DFT results

Q: What does MACE-MPA-0 (machine-learned potential) give for ordered In<sub>0.5</sub>Al<sub>0.5</sub>YN<sub>2</sub> (space group P-4m2)?
A: The volume per atom is 15.0 Å³/atom.

Task: estimate the GGA-PBE result for CoNiGeSi (space group P21) (-1.5% biaxial strain in the (010) plane).
Answer: volume per atom 11.8 Å³/atom

Task: estimate the GGA-PBEsol result for Ta<sub>2</sub>O<sub>5</sub> (space group I4/mmm).
Answer: volume per atom 18.8 Å³/atom
As measured, Ta2O5 (Pmmm) has a volume of 12.73 Å³/atom (diffraction).

Task: estimate the PET-OMat-S (machine-learned potential) result for Al3PAs2 (space group Imm2).
Answer: volume per atom 22.6 Å³/atom

Q: What does GGA-PBEsol give for Mg<sub>14</sub>SnSb (space group Amm2) ((001) biaxial strain, ε = -2.4%)?
A: The volume per atom is 22.0 Å³/atom.

Q: What does CHGNet 0.3.0 (machine-learned potential) give for Mg<sub>2</sub>Pb (space group Fm-3m)?
A: The volume per atom is 27.9 Å³/atom.
Experiment gives it a volume of 26.62 Å³/atom (diffraction).

Q: What does PET-OMat-S (machine-learned potential) give for NaLuO2 (space group R-3m)?
A: The volume per atom is 13.3 Å³/atom.

Task: estimate the GFN1-xTB (tight binding) result for ordered Ge<sub>0.5</sub>Sn<sub>0.5</sub> (space group Fm-3m).
Answer: volume per atom 20.9 Å³/atom

Q: What does PET-OMat-S+D3(BJ) (machine-learned potential) give for ordered InP<sub>0.5</sub>As<sub>0.5</sub> (space group F-43m) ((001) biaxial strain, ε = -0.8%)?
A: The volume per atom is 26.8 Å³/atom.

Q: What does WC give for SrHfO3 (space group R3m)?
A: The volume per atom is 13.8 Å³/atom.

Task: estimate the PET-OMat-S (machine-learned potential) result for Sr<sub>3</sub>CoFe<sub>2</sub>O<sub>6</sub> (space group P4/mmm).
Answer: volume per atom 14.2 Å³/atom

Q: What does PET-OMat-S (machine-learned potential) give for AgCuPdSn (space group Pm)?
A: The volume per atom is 16.7 Å³/atom.

Q: What does PBE+D3(BJ) give for ordered FeS<sub>0.5</sub>Se<sub>0.5</sub> (space group P4mm) (remark: doubtful)?
A: The volume per atom is 16.6 Å³/atom.

Task: estimate the GGA-PBEsol result for NbMo<sub>3</sub>C<sub>2</sub>N<sub>2</sub> (space group P3m1).
Answer: volume per atom 10.3 Å³/atom

Task: estimate the r²SCAN result for rock-salt ZrN (space group Fm-3m).
Answer: volume per atom 12.1 Å³/atom
Measurements on it find a volume of 11.99 Å³/atom (diffraction).

Q: What does GGA-PBEsol give for ZnPb (space group P-6m2)?
A: The volume per atom is 23.6 Å³/atom.

Task: estimate the GGA-PBE result for niccolite (NiAs) ((0001) biaxial strain, ε = -0.8%).
Answer: volume per atom 14.4 Å³/atom
In the lab, unstrained NiAs (P63/mmc) shows a volume of 14.07 Å³/atom (diffraction).

Task: estimate the GGA-PBE result for ZrTa<sub>5</sub>C<sub>6</sub> (space group P-3m1).
Answer: volume per atom 11.5 Å³/atom

Task: estimate the PET-OMat-S+D3(BJ) (machine-learned potential) result for ordered W<sub>0.5</sub>Mo<sub>0.5</sub>S<sub>2</sub> (space group R3m) ((0001) biaxial strain, ε = +3%).
Answer: volume per atom 18.3 Å³/atom

Q: What does r2SCAN+D3(BJ) give for ordered Ga<sub>0.25</sub>Al<sub>0.75</sub>P<sub>0.5</sub>Sb<sub>0.5</sub> (space group P-4m2) ((001) biaxial strain, ε = +2%)?
A: The volume per atom is 24.6 Å³/atom.

Q: What does GGA-PBE give for AlSc<sub>3</sub>O<sub>6</sub> (space group R3)?
A: The volume per atom is 11.0 Å³/atom.

Q: What does PET-OMat-S (machine-learned potential) give for Gd<sub>2</sub>Sn<sub>2</sub>O<sub>7</sub> (space group Fd-3m) ((001) biaxial strain, ε = -4.5%)?
A: The volume per atom is 12.7 Å³/atom.

Q: What does MACE-MPA-0 (machine-learned potential) give for ordered Sc<sub>0.5</sub>In<sub>0.5</sub>N (space group P4/mmm)?
A: The volume per atom is 12.3 Å³/atom.

Task: estimate the PBE+U result for Ho<sub>3</sub>Bi<sub>3</sub>V<sub>2</sub>O<sub>14</sub> (space group R-3m).
Answer: volume per atom 13.5 Å³/atom

Task: estimate the PET-OMAD-S (machine-learned potential) result for Ga<sub>3</sub>SbAs<sub>2</sub> (space group P3m1).
Answer: volume per atom 24.6 Å³/atom

Task: estimate the GGA-PBEsol result for Ba3ZrTi2O9 (space group Pmm2) (at 10 GPa).
Answer: volume per atom 12.6 Å³/atom

Task: estimate the SevenNet-l3i5 (machine-learned potential) result for Zr<sub>6</sub>BiSb (space group P-6m2).
Answer: volume per atom 22.8 Å³/atom

Q: What does GGA-PBEsol give for anti-Ruddlesden-Popper Ba4Sb2O (space group I4/mmm)?
A: The volume per atom is 35.0 Å³/atom.
Measurements on Ba4Sb2O (I4/mmm) find a volume of 33.55 Å³/atom (diffraction).

Q: What does PET-OMAD-S (machine-learned potential) give for Ti<sub>3</sub>CN<sub>2</sub> (space group Immm) ((001) biaxial strain, ε = -2.4%)?
A: The volume per atom is 9.2 Å³/atom.

Task: estimate the r²SCAN result for NbCrCN (space group P3m1) ((11-20) biaxial strain, ε = +3%).
Answer: volume per atom 10.1 Å³/atom

Q: What does PBE+D3(BJ) give for AuInCl<sub>4</sub> (space group C2/m)?
A: The volume per atom is 26.0 Å³/atom.

Task: estimate the r²SCAN result for B2 NiAl (space group Pm-3m).
Answer: volume per atom 11.8 Å³/atom
Experiment gives it a volume of 11.96 Å³/atom (diffraction).